Calculated properties

We ran MACE-MPA-0 (machine-learned potential) on TaNb5Te6 (space group P-62m) (remark: doubtful: it relaxed to a cell whose proportions differ from the given one's by over 8%) and found that its formation enthalpy is -0.1 eV/atom.

We ran DFT (r2SCAN) on Sc3CoAl3Sn2 (space group P-62m) and found that its formation enthalpy is -0.6 eV/atom.

When Ni4MgSb (space group No. 12) is calculated with optB86b-vdW (remark: doubtful: it includes the strain energy of another functional's geometry), the formation enthalpy is -0.1 eV/atom.

We ran SOGGA on ScTiZr6Cu4 (space group No. 107) and found that its formation enthalpy is -0.1 eV/atom.

We ran BLYP on SrAlSiN3 (space group P21) (remark: doubtful: it includes the strain energy of another functional's geometry) and found that its formation enthalpy is -1.3 eV/atom.

We ran DFT (PBEsol) on Ti2MoAl2 (space group C2/m) and found that its formation enthalpy is -0.3 eV/atom.

When In2P2S2Te3Se3 (space group No. 1) is calculated with DFT (r2SCAN), the formation enthalpy is -0.3 eV/atom.

When TiNbZn2 (space group No. 123) is calculated with r2SCAN-L (remark: doubtful: it includes the strain energy of another functional's geometry), the formation enthalpy is -0.2 eV/atom.

We ran DFT (r2SCAN) on NaCl2F (space group No. 123) and found that its formation enthalpy is -1.4 eV/atom.

When Zr2Sn3S7Se3 (space group No. 156) is calculated with HSE06+D3(BJ), the formation enthalpy is -1.0 eV/atom.

When TiAl3-type TaPd3 is calculated with PET-OMAD-S (machine-learned potential), the formation enthalpy is -0.5 eV/atom. Measurements on TaPd3 (I4/mmm) find a formation enthalpy of -144.4 kJ/mol (direct synthesis calorimetry at 1473 K).

We ran DFT (PBEsol) on LaRhIn2 (space group No. 63) and found that its formation enthalpy is -0.7 eV/atom.

We ran DFT (PBEsol) on Na2AcYTe2S2 (space group No. 10) and found that its formation enthalpy is -1.5 eV/atom.

When tetragonal PbWO4 is calculated with DFT (r2SCAN), the formation enthalpy is -2.1 eV/atom. When it is measured, the formation enthalpy is -268.1 kcal/mol (stolzite).

We ran DFT (PBEsol) on AlMoPt6 (space group No. 123) and found that its formation enthalpy is -0.5 eV/atom.

When Cd2Zn3Te5 (space group No. 160) is calculated with DFT-LDA (remark: doubtful: it includes the strain energy of another functional's geometry), the formation enthalpy is -0.3 eV/atom.

When Ca3S2BrCl (space group No. 8) is calculated with PET-OMat-S (machine-learned potential), the formation enthalpy is -2.2 eV/atom.

When D019 MoIr3 is calculated with OFR2 (remark: doubtful: it includes the strain energy of another functional's geometry), the formation enthalpy is -0.4 eV/atom.

We ran RPA@r2SCAN on K2RhO2F (space group No. 164) and found that its formation enthalpy is -1.8 eV/atom.

When Y2ScGaN4 (space group No. 47) is calculated with vdW-DF3-opt2, the formation enthalpy is -1.4 eV/atom.

When Mg2CdZn2Se5 (space group No. 119) is calculated with DFT-LDA, the formation enthalpy is -0.8 eV/atom.

We ran DFT-LDA on Cd3SnTe4 (space group R-3m) (remark: doubtful: it includes the strain energy of another functional's geometry) and found that its formation enthalpy is -0.3 eV/atom.

When Cu6SnMoSe4S4 (space group No. 44) is calculated with DFT (r2SCAN), the formation enthalpy is -0.5 eV/atom.

We ran hybrid DFT (HSE06) on Sn7Ge6PbSi2 (space group No. 6) and found that its formation enthalpy is 0.1 eV/atom.